{"formula": "Sr2Cu2In2Se5S", "sg": "#8", "xc": "PET-OMat-S (machine-learned potential)", "B0 [GPa]": 34}
{"formula": "Fe3Co3NiPt", "sg": "#12", "xc": "MACE-MPA-0 (machine-learned potential)", "B0 [GPa]": 189}
{"formula": "Ru4Rh3Co5", "sg": "#156", "xc": "PET-OMat-S (machine-learned potential)", "B0 [GPa]": 217}
{"formula": "Zr3Ti3GeSi2", "sg": "#189", "xc": "PBEsol", "B0 [GPa]": 145}
{"formula": "Ni2AlSi3", "sg": "#20", "xc": "SevenNet-l3i5 (machine-learned potential)", "B0 [GPa]": 143}
{"formula": "Ge4TeSe3", "sg": "Pm-3m", "xc": "r2SCAN+rVV10", "B0 [GPa]": 62, "experiment": "Ge4TeSe3 (alloy, P63mc): bulk modulus = 20 GPa (synchrotron powder XRD in a diamond anvil cell)"}
{"formula": "Mn4Co8Zn3In", "sg": "Pm-3m", "xc": "PBEsol", "B0 [GPa]": 203}
{"formula": "Ti3Pd2PtIn3", "sg": "#189", "xc": "MACE-MPA-0 (machine-learned potential)", "B0 [GPa]": 116}
{"formula": "Y5HfP6", "sg": "C2/m", "xc": "PBEsol", "B0 [GPa]": 101}
{"formula": "Ba3ZnNi2O6", "sg": "#5", "xc": "r2SCAN", "B0 [GPa]": 93}
{"formula": "Ba2Sb3AsP2", "sg": "#1", "xc": "PET-OMAD-S (machine-learned potential)", "B0 [GPa]": 35}
{"formula": "Ba4GaGe7", "sg": "#187", "xc": "MACE-MPA-0 (machine-learned potential)", "B0 [GPa]": 40}
{"formula": "CaNb2Pt2", "sg": "#69", "xc": "PET-OMAD-S (machine-learned potential)", "remark": "doubtful: it relaxed to a cell whose proportions differ from the given one's by over 8%", "B0 [GPa]": 136}
{"formula": "In5Te2Se2S", "sg": "R3m", "xc": "r2SCAN", "B0 [GPa]": 38}
{"formula": "CoAl3", "sg": "#164", "xc": "EAM (force field)", "B0 [GPa]": 101}
{"formula": "Mg6Ga2N", "sg": "#225", "xc": "PET-OMAD-S (machine-learned potential)", "B0 [GPa]": 55}
{"formula": "ScAgF4", "sg": "#14", "xc": "PET-MAD-S 1.6 (machine-learned potential)", "B0 [GPa]": 34}
{"formula": "Sc5TiIn6", "sg": "#71", "xc": "MACE-MPA-0 (machine-learned potential)", "B0 [GPa]": 65}
{"formula": "RaTe", "sg": "Fm-3m", "xc": "PBEsol", "B0 [GPa]": 30}
{"formula": "Ca4Bi4O8IBr3", "sg": "#8", "xc": "MACE-MPA-0+D3(BJ) (machine-learned potential)", "B0 [GPa]": 51}
{"formula": "Pd4Hg3", "sg": "#71", "xc": "SevenNet-l3i5 (machine-learned potential)", "B0 [GPa]": 120}
{"formula": "Al4Se5S", "sg": "#8", "xc": "HSE06+D3(BJ)", "B0 [GPa]": 47}
{"formula": "Li2NiCu9", "sg": "#164", "xc": "PBEsol", "B0 [GPa]": 133}
{"formula": "Rh4CoAl5", "sg": "#123", "xc": "PBEsol", "B0 [GPa]": 208}